DFT results

DFT-r2SCAN run on Zr2PdH2 in I4/mmm finished: lattice constant a = 3.220 Å, lattice constant c = 12.465 Å
DFT-PBEsol run on Al0.67Sc0.33N:B (16.7 cat%), layered hexagonal structure with the layers fixed flat, lattice-matched in plane to wurtzite (0001), biaxially strained by -1%, one SQS supercell (Al24Sc16B8N48) (remark: not checked against measurements) finished: lattice constant a = 3.190 Å, lattice constant c = 4.747 Å
DFT-r2SCAN run on KSn2 in No. 194 finished: lattice constant a = 6.426 Å, lattice constant c = 10.446 Å
DFT-r2SCAN run on ZrO2:(La,Ta) in the polar Pca2₁ phase, on 3.12% and 3.12% of cation sites respectively, zero stress, one Zr30LaTaO64 special quasirandom structure (SQS) (remark: not checked against measurements) finished: lattice constant a = 5.300 Å, lattice constant b = 5.089 Å, lattice constant c = 5.114 Å
DFT-PBEsol run on (Zn, V)-codoped AlN in the rocksalt structure (33.3% and 16.7% of cation sites, respectively), zero stress, one Al24Zn16V8N48 special quasirandom structure (SQS) (remark: not checked against measurements) finished: lattice constant a = 4.159 Å
r²SCAN+rVV10 run on (10-10)-plane 180° domain wall of wz-Al0.926Zn0.037Ti0.037N, zigzag inversion domain wall IDB*, one random distribution of the alloying elements, 216 sites in the model finished: lattice constant a (of a single domain) = 3.117 Å, lattice constant c (of a single domain) = 4.986 Å
DFT-PBEsol run on perovskite-phase SrHfO3, Pnma phase, (110) film biaxially strained by -2%, pseudocubic setting with a ≤ b (remark: not checked against measurements) finished: lattice constant a = 4.067 Å, lattice constant b = 4.067 Å, lattice constant c = 3.990 Å, volume per formula unit = 65.96 Å³, mean bond angle at the anions that join octahedra = 155.2 degrees, largest deviation of a cell angle from 90° = 2.2 degrees
RPBE run on L10 TiGa in No. 123 finished: lattice constant a = 2.844 Å, lattice constant c = 4.008 Å
r²SCAN+rVV10 run on perovskite-phase BaTiO3, (001) film, +1% biaxial epitaxial strain, Amm2, apc ≤ bpc (remark: not checked against measurements) finished: lattice constant a = 4.046 Å, lattice constant b = 4.046 Å, lattice constant c = 3.949 Å, volume per formula unit = 64.63 Å³, mean bond angle at the anions that join octahedra = 172.1 degrees
r²SCAN+rVV10 run on perovskite SrTiO3 with 4 Ba for Sr in 8 formula units, one quasi-random cell, (001) film clamped to the lattice of SrMoO3, space group Cc, pseudocubic axes a ≤ b (remark: not checked against measurements; for one orientation of the dopants) finished: lattice constant a = 3.961 Å, lattice constant b = 3.961 Å, lattice constant c = 3.937 Å, volume per formula unit = 61.77 Å³, mean bond angle at the anions that join octahedra = 173.9 degrees, largest deviation of a cell angle from 90° = 0.1 degrees
DFT-PBEsol run on HfO2:Al (Pca2₁, 6.25% cation-site substitution, 1.56% of O sites vacant for charge balance), (001) film, -3% biaxial strain, one Hf30Al2O63 SQS (remark: not checked against measurements) finished: lattice constant a = 5.062 Å, lattice constant b = 4.848 Å, lattice constant c = 5.130 Å
DFT-PBEsol run on anatase-phase TiO2 with 2 Bi substituted for Ti and 1 O atom removed in a cell of 8 formula units, lowest in energy of the arrangements tried, relaxed to σij = 0, P-1 space group, indexed on the ideal anatase cell with a ≤ b (remark: not checked against measurements; the anatase cell is probably only metastable) finished: lattice constant a = 3.745 Å, lattice constant b = 3.889 Å, lattice constant c = 10.417 Å, volume per formula unit = 37.83 Å³, largest deviation of a cell angle from 90° = 4.3 degrees
DFT-PBEsol run on polar orthorhombic (Pca21) HfO2 with 12.5% Ce on the cation sites, the dopants filling adjacent cation planes in turn, normal to the b axis, no applied stress or strain, modeled with a Hf28Ce4O64 cell finished: lattice constant a = 5.261 Å, lattice constant b = 5.075 Å, lattice constant c = 5.102 Å
DFT-r2SCAN run on L12 MgAg3 finished: lattice constant a = 4.119 Å; vs experimental value: a = 4.109 Å (diffraction)
r²SCAN+rVV10 run on sphalerite-type AlN with Mg and Hf occupying 16.7% and 16.7% of the cation sublattice, respectively, zero stress, one Al32Mg8Hf8N48 special quasirandom structure (SQS) (remark: not checked against measurements) finished: lattice constant a = 4.512 Å
r²SCAN+rVV10 run on ZrO2:(Mg,W) in the polar Pca2₁ phase, on 3.12% and 3.12% of cation sites respectively, zero stress, one Zr30MgWO64 special quasirandom structure (SQS) (remark: not checked against measurements) finished: lattice constant a = 5.265 Å, lattice constant b = 5.051 Å, lattice constant c = 5.076 Å
DFT-PBEsol run on wurtzite AlN with 50% Cr on the cation sublattice, zero stress, one Al24Cr24N48 special quasirandom structure (SQS) (remark: not checked against measurements; an electronic state is unsure) finished: lattice constant a = 3.139 Å, lattice constant c = 4.960 Å
DFT (LDA) run on polar orthorhombic (Pca21) HfO2 with Si on 6.25% of the cation sites, (111) film at -2% biaxial strain, one quasi-random Hf30Si2O64 cell (remark: not checked against measurements) finished: lattice constant a = 5.179 Å, lattice constant b = 4.907 Å, lattice constant c = 4.937 Å
DFT-PBEsol run on rutile-type TiO2 with 1 Hf substituted for Ti per 8 formula units, (110) film clamped to the lattice of IrO2, space group Imm2, the ideal rutile cell's axes a ≤ b (remark: not checked against measurements; functionals give different space groups; for one orientation of the dopants) finished: lattice constant a = 4.515 Å, lattice constant b = 4.515 Å, lattice constant c = 3.154 Å, volume per formula unit = 32.15 Å³, largest deviation of a cell angle from 90° = 0.4 degrees
r²SCAN+rVV10 run on wurtzite Al0.75Sc0.25N with 16.7% Ga on the cation sublattice, (0001) film, -1% biaxial strain, one Al28Sc12Ga8N48 SQS (remark: not checked against measurements) finished: lattice constant a = 3.195 Å, lattice constant c = 5.100 Å
DFT (LDA) run on perovskite-type SrTiO3 in which lanthanum replaces 1 of the strontium atoms and aluminum replaces 1 of the titanium atoms in 4 formula units, lowest arrangement found, (001) film clamped to the lattice of SrRuO3, space group P1, pseudocubic axes a ≤ b (remark: not checked against measurements; for one orientation of the dopants) finished: lattice constant a = 3.864 Å, lattice constant b = 3.864 Å, lattice constant c = 3.808 Å, volume per formula unit = 56.86 Å³, mean bond angle at the anions that join octahedra = 168.9 degrees, largest deviation of a cell angle from 90° = 0.2 degrees
DFT-HSE06 run on wurtzite AlN with 16.7% Ga on the cation sublattice, zero stress, one Al40Ga8N48 special quasirandom structure (SQS) (remark: not checked against measurements) finished: lattice constant a = 3.117 Å, lattice constant c = 5.009 Å
DFT (LDA) run on polar orthorhombic (Pca21) HfO2 with Sc on 6.25% of the cation sites and compensating vacancies on 1.56% of the O sites, (111) film at 0% biaxial strain, one quasi-random Hf30Sc2O63 cell (remark: not checked against measurements) finished: lattice constant a = 5.171 Å, lattice constant b = 4.973 Å, lattice constant c = 5.017 Å
r²SCAN+rVV10 run on layered hexagonal phase of GaN containing zinc at 4.17% and hafnium at 4.17% of the cation sites, constrained to stay flat, zero stress, one Ga44Zn2Hf2N48 special quasirandom structure (SQS) (remark: not checked against measurements) finished: lattice constant a = 3.322 Å, lattice constant c = 4.706 Å
RPBE run on L12 NbRh3 finished: lattice constant a = 3.9135 Å; vs experimental value: a = 3.865 Å (L1_2)
r²SCAN+rVV10 run on rutile TiO2 with 1 Mg for Ti and 1 O vacancy in 8 formula units, lowest arrangement found, (110) film at 0% biaxial strain, space group Cm, the ideal rutile cell's axes a ≤ b (remark: not checked against measurements; for one orientation of the dopants) finished: lattice constant a = 4.599 Å, lattice constant b = 4.599 Å, lattice constant c = 2.982 Å, volume per formula unit = 31.53 Å³, largest deviation of a cell angle from 90° = 1.5 degrees
DFT-r2SCAN run on ZB GaN containing 4.17% yttrium (cation basis), zero stress, one Ga46Y2N48 special quasirandom structure (SQS) (remark: not checked against measurements) finished: lattice constant a = 4.530 Å
DFT-PBEsol run on rutile TiO2 with 2 Al for Ti and 1 O vacancy in 8 formula units, lowest arrangement found, (110) film clamped to the lattice of IrO2, space group Cm, the ideal rutile cell's axes a ≤ b (remark: not checked against measurements) finished: lattice constant a = 4.454 Å, lattice constant b = 4.454 Å, lattice constant c = 3.155 Å, volume per formula unit = 31.28 Å³, largest deviation of a cell angle from 90° = 1.4 degrees
DFT-r2SCAN run on wurtzite AlN with 25% In on the cation sublattice, zero stress, one Al36In12N48 special quasirandom structure (SQS) (remark: not checked against measurements) finished: lattice constant a = 3.212 Å, lattice constant c = 5.168 Å
DFT-PBEsol run on perovskite cell of 8 SrTiO3 units with 1 of its titanium atoms replaced by zirconium, stress-free, space group R3, pseudocubic axes a ≤ b ≤ c (remark: not checked against measurements) finished: lattice constant a = 3.923 Å, lattice constant b = 3.923 Å, lattice constant c = 3.923 Å, volume per formula unit = 60.37 Å³, mean bond angle at the anions that join octahedra = 166.5 degrees, largest deviation of a cell angle from 90° = 0.1 degrees
RPBE run on CdI2-type RhTe2 (remark: without dispersion, so weakly bound layers or chains may lie too far apart) finished: lattice constant a = 3.993 Å, lattice constant c = 5.672 Å; vs experimental value: a = 3.92, c = 5.41 Å (CdI2 type, high-temperature form, quenched from 1200 C, X-ray diffraction)
DFT-PBEsol run on rock salt AlN with Dy on 4.17% of the cation sites, stress-free, one quasi-random Al46Dy2N48 cell (remark: not checked against measurements) finished: lattice constant a = 4.096 Å